First-principles data

## Au$_2$ScYGe$_2$ (P3m1, trigonal)
DFT (LDA) results
ΔE$_f$: -0.9 eV/atom

## Ir$_4$Nb (I4/m, tetragonal)
PET-OMat-S (machine-learned potential) results
ΔE$_f$: -0.3 eV/atom

## SrLi$_2$Na$_2$P$_2$ (R$\bar{3}$m, rhombohedral)
revTPSS results
remark: doubtful: it includes the strain energy of another functional's geometry
ΔE$_f$: -0.7 eV/atom

## LaPdSb (F-43m)
SCAN+rVV10 results
ΔE$_f$: -1.2 eV/atom

## ordered ZrCuGe$_{0.5}$Si$_{0.5}$P (P$\bar{4}$m2, tetragonal)
PET-MAD-S 1.6 (machine-learned potential) results
ΔE$_f$: -0.8 eV/atom

## AuBSe$_2$ (I$\bar{4}$2d, tetragonal)
DFT (LDA) results
remark: doubtful: it includes the strain energy of another functional's geometry
ΔE$_f$: 0.1 eV/atom

## ZnNiTe (F$\bar{4}$3m, cubic)
PET-OMat-S (machine-learned potential) results
ΔE$_f$: -0.2 eV/atom

## Cu$_3$SbS$_4$ (P$\bar{4}$3m, cubic)
PET-OMAD-S (machine-learned potential) results
ΔE$_f$: -0.3 eV/atom
measured: Cu3SbS4 (I-42m): formation enthalpy -248 kJ/mol (powder, 298 K, EMF)